According to r2SCAN meta-GGA, WTiSn$_2$Se$_8$ (C2/m) has a cell length a of 13.07 Å, a unit-cell edge length b of 7.824 Å, a lattice constant c of 7.206 Å, a mass per unit volume of 5.923 g/cm3, a mean nearest-neighbour distance of 2.582 Å and a cell angle beta (conventional cell) of 123.1 °.

At the r2SCAN meta-GGA level, YCuPb (P6$_3$/mmc) shows a cell length a of 4.550 Å, a lattice constant c of 7.570 Å, a mass per unit volume of 8.799 g/cm3 and a mean nearest-neighbour distance of 2.831 Å.

According to HSE06+D3, Hf$_3$PtS$_8$ (P$\bar{3}$m1) has a cell length a of 3.589 Å, a lattice constant c of 23.32 Å, a mass per unit volume of 6.301 g/cm3 and a mean nearest-neighbour distance of 2.491 Å.

At the r2SCAN meta-GGA level, Sc2In2P3F3 (C2) shows a cell length a of 11.66 Å, a unit-cell edge length b of 5.936 Å, a lattice constant c of 6.816 Å, a mass per unit volume of 3.830 g/cm3, a mean nearest-neighbour distance of 2.265 Å and a cell angle beta (conventional cell) of 120.4 °.

According to r2SCAN+D3(BJ), CH$_3$N$_3$O$_2$S (P$\bar{1}$) has a cell length a of 5.598 Å, a unit-cell edge length b of 5.936 Å, a lattice constant c of 7.413 Å, a mass per unit volume of 1.811 g/cm3 and a mean nearest-neighbour distance of 1.214 Å. In the lab, it shows a = 5.624, b = 5.95, c = 7.633 Å (single crystal, 120 K, single-crystal X-ray diffraction, on the paper's own axes).

At the r2SCAN meta-GGA level, La$_2$CoAg (P2$_1$/m) (+1.5% uniaxial strain along [010]) shows a cell length a of 5.815 Å, a unit-cell edge length b of 4.614 Å, a lattice constant c of 8.073 Å, a mass per unit volume of 7.264 g/cm3, a mean nearest-neighbour distance of 2.715 Å and a shortest La–neighbor distance in the first coordination shell of 2.552 Å.

According to DFT (PBEsol), FePd$_8$Cu$_2$ (C2/m) has a cell length a of 13.62 Å, a unit-cell edge length b of 3.846 Å, a lattice constant c of 6.054 Å, a mass per unit volume of 11.29 g/cm3, a mean nearest-neighbour distance of 2.649 Å and a cell angle beta (conventional cell) of 106.4 °.

At the HSE06+D3 level, C$_6$F$_4$I$_2$ (P2$_1$/c) shows a cell length a of 8.140 Å, a unit-cell edge length b of 6.058 Å, a lattice constant c of 9.288 Å, a mass per unit volume of 2.970 g/cm3, a mean nearest-neighbour distance of 1.466 Å and a cell angle beta (conventional cell) of 101.1 °. Experiment gives it a = 6.219, b = 11.617, c = 5.788 Å (180 K, X-ray diffraction, on the paper's own axes).

According to r2SCAN meta-GGA, Ni$_2$In (Cmcm) has a cell length a of 3.569 Å, a unit-cell edge length b of 11.59 Å, a lattice constant c of 3.927 Å, a mass per unit volume of 9.498 g/cm3, a mean nearest-neighbour distance of 2.551 Å and a shortest Ni–neighbor distance in the first coordination shell of 2.549 Å.

According to HSE06 hybrid DFT, elpasolite Cs$_2$KGaF$_6$ has a cell length a of 9.065 Å, a mass per unit volume of 4.356 g/cm3, a mean nearest-neighbour distance of 2.248 Å, a shortest Ga–neighbor distance in the first coordination shell of 1.916 Å and a maximum distance from Ga to its first-shell neighbors of 1.916 Å.

At the r2SCAN+D3(BJ) level, Ti$_3$Se$_4$Te$_2$ (P3m1) (at 3 GPa) shows a cell length a of 3.509 Å, a lattice constant c of 19.21 Å, a mass per unit volume of 5.795 g/cm3, a mean nearest-neighbour distance of 2.617 Å and an average Ti-site bond length (6 nearest neighbors) of 2.618 Å.

At the HSE06 hybrid DFT level, Pb3SnS4 (C2/c) (-1% uniaxial strain along [001]) shows a cell length a of 14.58 Å, a unit-cell edge length b of 8.408 Å, a lattice constant c of 7.188 Å, a mass per unit volume of 6.944 g/cm3, a mean nearest-neighbour distance of 2.927 Å and a ⟨ε$_⊥$⟩ of 0.308 %.

At the r2SCAN meta-GGA level, FeCoNi$_4$ (P2$_1$/m) shows a cell length a of 4.307 Å, a unit-cell edge length b of 4.933 Å, a lattice constant c of 6.073 Å, a mass per unit volume of 8.995 g/cm3, a mean nearest-neighbour distance of 2.449 Å and a cell angle beta (conventional cell) of 90.19 °.

At the r2SCAN meta-GGA level, Ti2Sn (P63/mmc) (-1.5% uniaxial strain along [11-20]) shows a cell length a of 4.737 Å, a lattice constant c of 5.630 Å, a mass per unit volume of 6.582 g/cm3, a mean nearest-neighbour distance of 2.749 Å, a shortest Sn–neighbor distance in the first coordination shell of 2.716 Å and a maximum distance from Sn to its first-shell neighbors of 3.091 Å. In the lab, unstrained Ti2Sn (hP6, P63/mmc) shows a = 4.65 Å.

At the HSE06 hybrid DFT level, ZnIn$_2$SnO$_6$ (R3) shows a cell length a of 5.398 Å, a lattice constant c of 14.38 Å, a mass per unit volume of 7.001 g/cm3 and a mean nearest-neighbour distance of 2.054 Å.

According to r2SCAN meta-GGA, ilmenite-type ZnSnO$_3$ (R$\bar{3}$) has a cell length a of 5.310 Å, a lattice constant c of 14.07 Å, a mass per unit volume of 6.727 g/cm3, a mean nearest-neighbour distance of 2.035 Å, a shortest Zn–neighbor distance in the first coordination shell of 2.032 Å and a maximum distance from Zn to its first-shell neighbors of 2.294 Å. In the lab, ZnSnO3 (R-3) shows a = 5.284, c = 14.091 Å (ilmenite, powder X-ray diffraction).

According to r2SCAN meta-GGA, Sc$_5$GeTe$_4$ (I4/m) has a cell length a of 9.249 Å, a lattice constant c of 5.802 Å, a mass per unit volume of 5.405 g/cm3, a mean nearest-neighbour distance of 2.780 Å, a shortest Sc–neighbor distance in the first coordination shell of 2.644 Å and a maximum distance from Sc to its first-shell neighbors of 3.129 Å.

According to HSE06 hybrid DFT, HgZn$_4$SeTe$_4$ (Cm) (at 4.5 GPa) has a cell length a of 22.02 Å, a unit-cell edge length b of 4.221 Å, a lattice constant c of 5.952 Å, a mass per unit volume of 6.551 g/cm3, a mean nearest-neighbour distance of 2.537 Å and a shortest Se–neighbor distance in the first coordination shell of 2.428 Å.

At the r2SCAN meta-GGA level, BaCoZnAl (R3m) (+4.5% biaxial strain in the (11-20) plane) shows a cell length a of 4.402 Å, a lattice constant c of 17.98 Å, a mass per unit volume of 4.947 g/cm3, a mean nearest-neighbour distance of 2.675 Å, a shortest Al–neighbor distance in the first coordination shell of 2.457 Å and a maximum distance from Al to its first-shell neighbors of 2.615 Å.

According to r2SCAN meta-GGA, Zr$_3$IrCoNiAl$_3$ (P$\bar{6}$) (+3.6% biaxial strain in the (0001) plane) has a cell length a of 7.257 Å, a lattice constant c of 3.247 Å, a mass per unit volume of 7.450 g/cm3, a mean nearest-neighbour distance of 2.581 Å, a shortest Zr–neighbor distance in the first coordination shell of 2.676 Å and a maximum distance from Zr to its first-shell neighbors of 3.065 Å.

At the HSE06+D3 level, HfSn$_2$Se$_6$ (R$\bar{3}$) shows a cell length a of 6.587 Å, a lattice constant c of 19.23 Å, a mass per unit volume of 6.134 g/cm3, a mean nearest-neighbour distance of 2.692 Å, a shortest Sn–neighbor distance in the first coordination shell of 2.697 Å and a maximum distance from Sn to its first-shell neighbors of 2.697 Å.

According to r2SCAN meta-GGA, Ti$_2$ZnN MAX phase has a cell length a of 3.009 Å, a lattice constant c of 13.32 Å, a mass per unit volume of 5.569 g/cm3, a mean nearest-neighbour distance of 2.255 Å, a shortest Zn–neighbor distance in the first coordination shell of 2.805 Å and a maximum distance from Zn to its first-shell neighbors of 3.009 Å.

At the r2SCAN meta-GGA level, PtNiGe$_2$ (Pm) (+1.2% biaxial strain in the (100) plane) shows a cell length a of 5.933 Å, a unit-cell edge length b of 3.624 Å, a lattice constant c of 11.22 Å, a mass per unit volume of 10.98 g/cm3, a mean nearest-neighbour distance of 2.411 Å and a shortest Ge–neighbor distance in the first coordination shell of 2.368 Å.

At the r2SCAN meta-GGA level, HfTi4C5 (R-3m) shows a cell length a of 3.114 Å, a lattice constant c of 38.02 Å, a mass per unit volume of 6.709 g/cm3, a mean nearest-neighbour distance of 2.192 Å, a shortest Ti–neighbor distance in the first coordination shell of 2.184 Å and a maximum distance from Ti to its first-shell neighbors of 2.186 Å.

According to DFT (PBEsol), B2 MnPd (Pm$\bar{3}$m) (-2% biaxial strain in the (111) plane) (remark: not the ground state) has a cell length a of 3.043 Å, a mass per unit volume of 9.512 g/cm3, a mean nearest-neighbour distance of 2.615 Å, a shortest Mn–neighbor distance in the first coordination shell of 2.615 Å, a maximum distance from Mn to its first-shell neighbors of 2.696 Å and a (111) out-of-plane strain of 1.450 %. In experiments on unstrained MnPd (Pm-3m), a = 3.15 Å (diffraction).

According to HSE06+D3, C$_6$H$_{10}$Cl$_4$N$_4$Pt (P$\bar{1}$) (at 1.5 GPa) has a cell length a of 6.897 Å, a unit-cell edge length b of 6.872 Å, a lattice constant c of 7.114 Å, a mass per unit volume of 2.713 g/cm3, a mean nearest-neighbour distance of 1.271 Å and a shortest Pt–neighbor distance in the first coordination shell of 2.291 Å. When C6H10Cl4N4Pt (P-1) is measured, a = 7.022 Å (293 K, powder X-ray diffraction, on the paper's own axes).

According to r2SCAN+D3(BJ), TaPtTe$_5$ (Cmcm) (+3% biaxial strain in the (010) plane) has a cell length a of 3.855 Å, a unit-cell edge length b of 13.24 Å, a lattice constant c of 15.97 Å, a mass per unit volume of 8.265 g/cm3, a mean nearest-neighbour distance of 2.750 Å and a shortest Ta–neighbor distance in the first coordination shell of 2.844 Å.

At the r2SCAN+D3(BJ) level, 6R-TaSe$_2$ (R3m) (+0.5% uniaxial strain along [11-20]) shows a cell length a of 3.467 Å, a lattice constant c of 37.84 Å, a mass per unit volume of 8.546 g/cm3, a mean nearest-neighbour distance of 2.588 Å, a shortest Ta–neighbor distance in the first coordination shell of 2.585 Å and a maximum distance from Ta to its first-shell neighbors of 2.598 Å. In the lab, unstrained TaSe2 (6R, R3m) shows a = 3.456 Å. In the lab, unstrained TaSe2 (α) shows a density of 8.6 g/cm³.

According to r2SCAN meta-GGA, La$_2$Ni$_2$SnSiAs$_2$ (P4mm) (+0.5% biaxial strain in the (001) plane) has a cell length a of 4.229 Å, a lattice constant c of 9.752 Å, a mass per unit volume of 6.586 g/cm3, a mean nearest-neighbour distance of 2.578 Å, a shortest Sn–neighbor distance in the first coordination shell of 2.506 Å and a maximum distance from Sn to its first-shell neighbors of 2.631 Å.

At the HSE06 hybrid DFT level, SiSn (P$\bar{3}$m1) (-1% uniaxial strain along [11-20]) shows a cell length a of 4.237 Å, a lattice constant c of 13.90 Å, a mass per unit volume of 4.541 g/cm3, a mean nearest-neighbour distance of 2.526 Å, a shortest Si–neighbor distance in the first coordination shell of 2.340 Å and a maximum distance from Si to its first-shell neighbors of 2.613 Å.

At the r2SCAN meta-GGA level, ZrB (Pnma) shows a cell length a of 6.627 Å, a unit-cell edge length b of 3.254 Å, a lattice constant c of 5.043 Å, a mass per unit volume of 6.233 g/cm3 and a mean nearest-neighbour distance of 2.208 Å. Experimentally, ZrB (NaCl type, Fm-3m) has a density of 6.7 g/cm³ (X-ray).

At the r2SCAN meta-GGA level, IrAg$_7$ (Fm$\bar{3}$m) (at 9 GPa) shows a cell length a of 7.966 Å, a mass per unit volume of 12.45 g/cm3, a mean nearest-neighbour distance of 2.816 Å, a shortest Ir–neighbor distance in the first coordination shell of 2.816 Å, a maximum distance from Ir to its first-shell neighbors of 2.816 Å and a ΔV/V$_0$ of -5.830 %.